Calculated properties

| Crystal | Symmetry | experiment | Functional | Result |
|---|---|---|---|---|
| Ge2TeSe | Pmc21 | - | GW (G0W0 from r2SCAN) | calculated smallest valence-to-conduction band separation at the same k-point 0.46 eV; quasiparticle weight at the valence band maximum 0.76; Z factor at the conduction band edge 0.77; calculated Eg^SOC 0.33 eV; calculated SOC-corrected minimum direct gap 0.44 eV |
| monoclinic Mg2Pd8Ga intermetallic | C2/m | - | r2SCAN | ε″ (interband, 0.5 eV) 66; ε″ (interband, 0.75 eV) 51; ε″ (interband, 1 eV) 40; ε″ (interband, 1.25 eV) 30; ε″ (interband, 1.5 eV) 26; ε″ (interband, 2 eV) 18 |
| orthorhombic ScNbMo14 intermetallic | Cmmm | - | r2SCAN | ε″ (interband, 0.5 eV) 84; ε″ (interband, 0.75 eV) 52; ε″ (interband, 1 eV) 43; ε″ (interband, 1.25 eV) 38; ε″ (interband, 1.5 eV) 35; ε″ (interband, 2 eV) 29 |
| monoclinic TlCuScCl6 (thallium copper scandium chloride) | C2 | - | r2SCAN+rVV10 | energy separation to the next valence band of the same spin 0.09 eV |
| tetragonal Cs2RbAg2Br7 (cesium rubidium silver bromide) | I4/mmm | - | r2SCAN+rVV10 | energy width ΔE of the hyperbolic window 0.44 eV; avg. Im ε_inter for λ from 800 to 2500 nm 5.5 |
| orthorhombic TlBiHgTe3 (thallium bismuth mercury telluride) | Cmcm | - | r2SCAN+rVV10 | ⟨q_Bader⟩(Tl) 0.51 e; ⟨q_Bader⟩(Bi) 0.84 e; ⟨q_Bader⟩(Hg) 0.07 e; ⟨q_Bader⟩(Te) -0.47 e |
| Ba3Y2UO9 | P-3m1 | - | HSE06 | calculated smallest valence-to-conduction band separation at the same k-point 3.66 eV; calculated Eg^SOC 3.55 eV; calculated SOC-corrected minimum direct gap 3.55 eV |
| monoclinic Pt5Si (platinum silicide) | C2/m | - | r2SCAN | electric field gradient (EFG) Vzz at silicon nuclei 4.68 ×10²¹ V/m²; ηQ(Si) 0.80 |
| monoclinic KInAs (potassium indium arsenide) | C2/m | - | r2SCAN+rVV10 | mean K Bader volume 23.1 Å^3; mean In Bader volume 27.0 Å^3; mean As Bader volume 40.1 Å^3 |
| hexagonal barium iridate | P63/mmc | - | r2SCAN | real permittivity ε′ at 633 nm 3.4; imaginary relative permittivity (2nk) at 633 nm 0.18 |
| monoclinic K4In2Si8O21 | P21/c | volume = 14.46 Å³/atom (296 K, diffraction) | r2SCAN | volume per atom 14.6 Å³/atom |
| monoclinic Ti2CoGe2 (titanium cobalt germanide) | C2/m | - | r2SCAN | magnetic moment 0.00 μB per atom |
| cubic TaCo4Pd intermetallic | F-43m | - | r2SCAN | real permittivity ε′ at 633 nm -5.0; imaginary relative permittivity (2nk) at 633 nm 23 |
| triclinic C20H36N2O4 | P-1 | - | r2SCAN+rVV10 | 2p orbital population per N atom (occupied states) 3.6; mean energy of the filled nitrogen 2p states measured from the valence band edge -4.12 eV |
| orthorhombic Zr2Rh5Sn intermetallic | Pbam | - | r2SCAN | electric field gradient (EFG) Vzz at zirconium nuclei -1.69 ×10²¹ V/m²; ηQ(Zr) 0.07; Zr quadrupolar coupling constant CQ (absolute value) 7.21 MHz; max. NQR freq. (Zr) 2.16 MHz; electric field gradient (EFG) Vzz at tin nuclei 5.30 ×10²¹ V/m²; ηQ(Sn) 0.75 |
| RbNiH3 | P63/mmc | - | HSE06 | magnitude of the largest Ni magnetic moment within atomic spheres 1.10 μ_B |